DFT results

r2SCAN run on trigonal TiNi₃Zn₂ (space group #164), point defect Ag_{Zn} (site 1 of 3), 1 in 12 finished: unit cell dimension a = 4.099 Å, c lattice constant = 10.03 Å, ⟨d_NN⟩ (dopant site, 8-fold coordination) = 2.619 Å, volume change per atom = 0.926 %
vdW-DF-cx run on tetragonal scheelite BiVO₄, point defect Ni_{V}, 1 in 4 (remark: doubtful: it includes the strain energy of another functional's geometry) finished: substitutional energy = 9.06 eV
LDA run on tetragonal GaAlNP (space group #115), point defect O_{N}, 1 in 8 (remark: doubtful: it includes the strain energy of another functional's geometry) finished: substitutional energy = -1.76 eV
PET-OMAD-S (machine-learned potential) run on tetragonal Y₅PdCu₄ (space group #123) (remark: without LO-TO splitting) finished: ω_max(Γ) = 170 cm⁻¹
mBEEF run on trigonal Pb₂CdSe₃ (space group #164) finished: average electron effective mass = 0.23 m0
vdW-DF-cx run on hexagonal Ti₄Co₃ (space group #176), (0001) slab, 6.3 Å film finished: density of states within about 0.2 eV of the Fermi energy = 1.258 states/eV per atom
r²SCAN+D3(BJ) run on tetragonal Zr₄CN₃ (space group #123), (110) slab, 9.2 Å film finished: calculated electronic band gap = 0.00 eV
r2SCAN run on Rb2TeBr3ClI2 (space group Cm) finished: reciprocal of the direction-averaged inverse hole effective mass = 1.147 m0, Voigt–Reuss–Hill shear modulus = 4.76 GPa, modulus of elasticity (Hill average) = 12.40 GPa, mixing energy relative to Rb₂TeBr₄I₂ and Rb₂TeCl₄I₂ in the I4/m structure = 1.396 meV per atom, Hill-averaged Poisson ratio = 0.303, isotropic aggregate V_P = 2.056 km s⁻¹
HSE06 run on M'-type GdTaO₄ finished: magnetic moment = 1.17 μB per atom [experiment: GdTaO4 (C2/c): saturation moment per atom 1.147 μB (powder, saturating magnetisation at 2 K and 9 T)]
HSE06 run on monoclinic In₂GaAlS₆ (space group #15) finished: calculated largest energy gap near the Fermi level = 2.315 eV, calculated electronic gap between occupied and empty levels = 2.315 eV
vdW-DF-C09 run on orthorhombic IrW₃O₈ (space group #71) finished: density of states within about 0.4 eV of the Fermi energy = 0.486 states/eV per atom
SevenNet-0 (machine-learned potential) run on CoPSe (space group Pbca) finished: Voigt–Reuss–Hill shear modulus = 41.97 GPa, modulus of elasticity (Hill average) = 112.6 GPa, Hill-averaged Poisson ratio = 0.342, isotropic aggregate V_P = 5.272 km s⁻¹, aggregate shear-wave velocity V_S = 2.585 km s⁻¹, θ_D from elastic constants = 351.4 K
r2SCAN run on triclinic Ge₁₀Si₅C (space group #1), neutral point defect V_{Si} (site 1 of 5), 32-atom cell finished: mean outward relaxation of the nearest neighbours around the defect = -0.157 Å, largest displacement of a host atom = 0.600 Å
BEEF-vdW run on orthorhombic Sc₃MnC₃ (space group #63) finished: calculated electronic band gap = 0.00 eV
r2SCAN run on orthorhombic ScRhGe (space group #62) finished: unit cell dimension a = 6.544 Å, b lattice parameter = 4.126 Å, c lattice constant = 7.394 Å [experiment: a = 6.511 Å (Guinier powder X-ray diffraction, on the paper's own axes)]
r2SCAN run on TaNb2MoCo12 (space group I4mm), neutral Mo-on-Nb antisite (site 1 of 2), 32-atom cell, from the pure elements finished: defect formation energy = 0.76 eV
r²SCAN-L run on monoclinic LaBi₃In₄O₁₂ (space group #6) (remark: doubtful: it includes the strain energy of another functional's geometry) finished: mixing energy relative to BiInO₃ and LaInO₃ in the Pnma structure = 1.672 meV per atom
r²SCANh run on kesterite AgCuZnSnSe₄ finished: calculated electronic gap between occupied and empty levels = 0.758 eV
PET-OMat-S (machine-learned potential) run on monoclinic BaSe₃ (space group #7), neutral point defect V_{Se} (site 1 of 3), 32-atom cell, Se-rich finished: defect formation energy = 0.52 eV
LDA run on KGeF2I (space group P21/m) (remark: doubtful: it includes the strain energy of another functional's geometry) finished: formation energy per atom = -2.08 eV atom⁻¹
PBEsol run on hexagonal Nb₄Ag₃ (space group #191) finished: density of states within about 0.4 eV of the Fermi energy = 0.969 states/eV per atom
PBEsol run on tetragonal Ir₂CoNi (space group #119), (100) slab, 7.2 Å film finished: ⟨d_NN⟩ = 2.499 Å, separation of the film's two opposite outermost atomic planes = 5.354 Å, minimum atomic pair distance r_min = 2.480 Å
LDA run on monoclinic Hf₂Pt₂Se₅Te₃ (space group #6) finished: density of states within about 0.4 eV of the Fermi energy = 0.262 states/eV per atom
PET-MAD-S 1.6 (machine-learned potential) run on Cu2BiSbS2F4 (space group Amm2) finished: volume per atom = 17.3 Å^3/atom